{"formula": "gallium antimonide", "sg": "P42/mnm", "xc": "HSE06", "volume per atom [Å³ per atom]": 31}
{"formula": "KGaSe2", "sg": "C2/c", "xc": "PBEsol", "speed of sound (shear waves, polycrystal) [km/s]": 1.497, "Debye temperature from elastic constants [K]": 161.1}
{"formula": "LaZnN", "sg": "P42/mmc", "xc": "r2SCAN", "volume per atom [Å³ per atom]": 18}
{"formula": "Ga3AlP2Sb2", "sg": "Cmm2", "xc": "SevenNet-0 (machine-learned potential)", "K_0 [GPa]": 56}
{"formula": "L12 Ag3Mg", "xc": "rev-vdW-DF2", "volume per atom [Å³ per atom]": 17, "lab value": "volume = 17.34 Å³/atom (diffraction)"}
{"formula": "GaP2", "sg": "Pa-3", "xc": "LDA", "volume per atom [Å³ per atom]": 17}
{"formula": "Sn3Ge2C", "sg": "I-4m2", "case": "uniaxially strained by +1% along [001]", "xc": "HSE06", "DOS within ~0.2 eV of E_F [states/eV per atom]": 0.055, "strain-induced change in total energy [meV per atom]": 0.690, "tension-positive uniaxial stress [GPa]": 0.874}
{"formula": "MgCd2Zn2S5", "sg": "Imm2", "xc": "MACE-MPA-0+D3(BJ) (machine-learned potential)", "heat of formation [eV atom⁻¹]": -0.9}
{"formula": "GaAl3Sb3As", "sg": "Pmm2", "xc": "PBE0-1/3", "lowest optical-branch frequency at the BZ center (negative for an imaginary mode) [cm-1]": 67.40}
{"formula": "Mo3Al5", "sg": "Fmm2", "xc": "SCAN", "heat of formation [eV atom⁻¹]": -0.2}
{"formula": "CoTeI", "sg": "Pmmn", "case": "P = 1 GPa", "xc": "rVV10", "volume per atom [Å³ per atom]": 26}
{"formula": "V2MoWO10", "sg": "P-4", "xc": "r2SCAN+D3(BJ)-ATM", "remark": "not the ground state", "volume per atom [Å³ per atom]": 13}